First-principles data

laffittite (AgHgAsS$_3$) | LAK | directional harmonic mean hole mass ⟨1/m$_h$*⟩⁻¹ 1.054 mₑ
LiNaO2 (P4/mmm) | PBE | calculated energy gap 0.00 eV
AlB2-type magnesium diboride (#191) | PBE | lattice constant a 3.071 Å | lattice parameter c 3.529 Å | density ρ 2.646 g cm⁻³ | ⟨d$_{NN}$⟩ 2.016 Å [experimental value: a = 3.085, c = 3.525 Å (hexagonal AlB2-type (C32), powder XRD), density = 2.57 g/cm³ (hexagonal, 298 K)]
LiTi$_2$VF$_{11}$ (#12) | PBE+U | volume 12.7 Å3/atom
InGaS$_3$ (#194) | r2SCAN | formation energy per atom -0.65 eV/atom
Si$_3$C$_2$Ge (#36) | PBEsol | formation energy per atom 0.09 eV/atom
Ge2CO6 (C222) | HSE06@PBE | calculated smallest valence-to-conduction band gap at the same k-point 5.356 eV
LaRh$_3$Ga$_2$ (#191), (0001) biaxial strain, ε = -1% | PBE (remark: doubtful: the k-mesh, or the interpolation on it, may be too coarse) | mean density of states in a window of roughly ±0.2 eV centred on E$_F$ 0.594 states/eV per atom